Mo$_{2}$S$_{2}$SeTe [No. 156] by HSE03 → computed smallest direct gap 1.451 eV
zircon-type lutetium orthovanadate [No. 141], uniaxial [001] strain of +1.5% by HSEsol → computed smallest direct gap 4.294 eV [lab value: unstrained LuVO4 (I41/amd): band gap 3.76 eV (optical absorption)]
Al$_{3}$PAs$_{2}$ [No. 156], ε$_{biax}$ = +0.5% in the (0001) plane by GW (G0W0 from PBE) → computed smallest direct gap 2.975 eV
beta-Si3N4 [P63/m] by GGA-PBEsol → computed smallest direct gap 4.330 eV [lab value: Si3N4 (Fd-3m): band gap 4.85 eV (powder, soft X-ray emission and absorption)]
YHfNO$_{2}$ [No. 51] by HSE06@PBE → computed smallest direct gap 2.364 eV
stishovite (silica), uniaxial [110] strain of +4.5% by r²SCAN → computed smallest direct gap 5.631 eV [lab value: unstrained SiO2 (P42/mnm): optical gap 8.75 eV (single crystal, 290 K, optical absorption threshold)]
hydrogen [No. 139], uniaxial [001] strain of +2.4% by rev-vdW-DF2 → computed smallest direct gap 9.582 eV [lab value: unstrained H2 (solid, P63/mmc): band gap 15.0 eV (solid molecular hydrogen)]
RbH2PO3Te [Cm], on the lattice of KH2PO3Te by PBE0@PBE → computed smallest direct gap 4.971 eV
ordered Ge$_{0.25}$Si$_{0.75}$O$_{2}$ [No. 5] by GW (G0W0 from PBE) → computed smallest direct gap 8.076 eV
post-perovskite CaPtO$_{3}$, at a pressure of 4 GPa by HSE06@PBE → computed smallest direct gap 3.023 eV
ZnSiN2 [R-3m], -3% biaxial strain in the (0001) plane, other dimensions held by LDA → computed smallest direct gap 3.011 eV
CuAlW2O8 [P2] by GW (G0W0 from PBEsol) → computed smallest direct gap 1.255 eV
In$_{3}$AlP$_{2}$As$_{2}$ [No. 25], ε$_{biax}$ = +3% in the (001) plane by HSE06@PBE → computed smallest direct gap 0.866 eV
MgZn$_{3}$S$_{2}$Se$_{2}$ [No. 156], uniaxial [0001] strain of -2.25% by HSE → computed smallest direct gap 2.681 eV
Cs2Pb2Cl3Br3 [Pmm2] by HSE06@PBE → computed smallest direct gap 2.358 eV [lab value: CsPbBr1.5Cl1.5 (alloy, Pnma): band gap 2.6 eV (diffuse reflectance)]
CsLuS$_{2}$O$_{8}$ [No. 12], ε$_{biax}$ = +1.5% in the (100) plane by PBE+D3(BJ) → computed smallest direct gap 5.564 eV
LaYAl$_{2}$O$_{6}$ [No. 155], ε$_{biax}$ = -0.8% in the (0001) plane by GGA-PBE → computed smallest direct gap 4.651 eV
SiGeP$_{2}$O [No. 4] by HSE06@PBE → computed smallest direct gap 2.276 eV
Hf$_{2}$TiS$_{6}$ [No. 164], at the lattice parameters of Hf$_{2}$TiSe$_{6}$ by HSE → computed smallest direct gap 1.499 eV
gold(I) iodide [No. 138], ε$_{biax}$ = +4.5% in the (001) plane by PBE0 → computed smallest direct gap 3.382 eV
YSc2InN4 [P4mm], -1.5% biaxial strain in the (001) plane by GW (G0W0 from PBE) → computed smallest direct gap 1.243 eV
GeSi3 [R3m] by optB86b-vdW → computed smallest direct gap 1.102 eV
ordered Cd$_{0.2}$Zn$_{0.8}$O [No. 160] by r²SCAN → computed smallest direct gap 0.526 eV
Sr$_{2}$ZrHfO$_{6}$ [No. 87] by GGA-PBEsol → computed smallest direct gap 3.977 eV
MoW3S2Se6, sheet by HSE06@PBE → computed smallest direct gap 2.090 eV
ordered In$_{0.5}$Al$_{0.5}$N [No. 156], ε$_{biax}$ = +1.5% in the (0001) plane by PBE0 → computed smallest direct gap 2.629 eV [lab value: In0.5Al0.5N (alloy, wurtzite, P63mc): optical gap 2.56 eV (film, sputtered on sapphire, degenerate n-type 10^20-10^21 cm-3, Burstein-Moss shifted)]
InGa3Se4 [P3m1], -1.5% biaxial strain in the (0001) plane by GW (G0W0 from PBE) → computed smallest direct gap 1.745 eV
WMo3Te8 [P-6m2], +3% uniaxial strain along [0001], other dimensions held by rev-vdW-DF2 → computed smallest direct gap 0.962 eV
ScIn$_{3}$Ga$_{2}$N$_{6}$ [No. 8] by HSEsol → computed smallest direct gap 1.861 eV
SnSSe [P21/m], +0.8% biaxial strain in the (100) plane by B3PW91 → computed smallest direct gap 2.038 eV
Mg4ZrN4 [P-43m] by HSEsol → computed smallest direct gap 3.883 eV
KScZr$_{2}$O$_{6}$ [No. 38] by HSE → computed smallest direct gap 5.540 eV